DFT results

monoclinic SnMo2Se4Te2 in Cm by rVV10 => average volume per atom 25.4 A^3/atom
monoclinic silver gold cadmium antimonide (Ag7AuCd2Sb) in Cm by r2SCAN => average volume per atom 18.5 A^3/atom
tetragonal Cs2SiCl5Br in I4mm by HSE06 => average volume per atom 32.3 A^3/atom
hexagonal Ti-Al compound Ti3Al in P63/mmc, +1% biaxial strain in the (11-20) plane by r2SCAN => average volume per atom 16.8 A^3/atom [observed: unstrained Ti3Al (P63/mmc): volume = 16.72 Å³/atom (300 K, diffraction)]
BaWSe3 in Pm-3m by r2SCAN => average volume per atom 25.5 A^3/atom
tetragonal calcium scandium antimonide (CaScSb2) in I4/mmm, +2.4% biaxial strain in the (001) plane by r2SCAN+rVV10 => average volume per atom 29.0 A^3/atom
SrAg2Sn2 in Pmmn by r2SCAN+SOC => average volume per atom 25.5 A^3/atom [observed: SrAg2Sn2 (I4/mmm): volume = 25.58 Å³/atom (diffraction)]
C10H6N2O4 in P-1, at 1.5 GPa by rVV10 => average volume per atom 9.1 A^3/atom [observed: C10H6N2O4 (P-1) at ambient pressure: volume = 10.78 Å³/atom (diffraction)]
rhombohedral lanthanum yttrium oxide (LaYO3) in R-3 by r2SCAN => average volume per atom 16.0 A^3/atom
monoclinic magnesium niobium vanadium oxide (MgNbVO6) in Cm by HSE06 => average volume per atom 11.7 A^3/atom
orthorhombic Hf-Nb-Al compound Hf2NbAl in Cmcm, -2% uniaxial strain along [001] by MACE-MPA-0 (machine-learned potential) => average volume per atom 18.9 A^3/atom
triclinic C8H20Cu2I2N4S4 in P-1, at 2 GPa by rVV10 => average volume per atom 11.0 A^3/atom [observed: C8H20Cu2I2N4S4 (P-1) at ambient pressure: volume = 12.75 Å³/atom (296 K, diffraction)]